compound  space group  theory  remark  incompressibility [GPa]  experiment
Al<sub>2</sub>In<sub>3</sub>PAs<sub>4</sub>  #44  SevenNet-0 (machine-learned potential)  -  53  -
ScYSi<sub>3</sub>Ge<sub>3</sub>  #12  DFT (PBEsol)  -  91  -
InZr<sub>3</sub>C  #221  SevenNet-l3i5 (machine-learned potential)  -  153  -
Ga<sub>2</sub>Cu<sub>6</sub>CdMg<sub>3</sub>  #156  SevenNet-l3i5 (machine-learned potential)  -  94  -
CuScBaTe<sub>3</sub>  #11  DFT (PBEsol)  -  40  -
LiFeTi2O6  R3  MACE-MPA-0 (machine-learned potential)  not the ground state  135  -
antiperovskite Ba3SnO  Pm-3m  DFT (PBEsol)  -  41  -
Ta4Ti3VFe4  P2/m  r2SCAN meta-GGA  doubtful  168  -
InBiTe  Pnma  DFT (PBEsol)  -  25  -
Zr3RhCu2Al3  P-62m  HSE06 hybrid DFT  -  135  -
ZnCo<sub>3</sub>  #123  PET-OMat-S (machine-learned potential)  -  158  -
LaAuSi  P63/mmc  HSE06 hybrid DFT  -  94  -
SnCdS<sub>2</sub>  #186  DFT (PBEsol)  -  41  -
InYSe<sub>3</sub>  #161  DFT (PBEsol)  -  62  -
AuPt<sub>2</sub>Hf  #123  MACE-MPA-0 (machine-learned potential)  -  198  -
SrSiO3  Pna21  rigid-ion Morse (force field)  -  44  SrSiO3 (Pm-3m): bulk modulus = 211 GPa (diamond-anvil cell P-V data)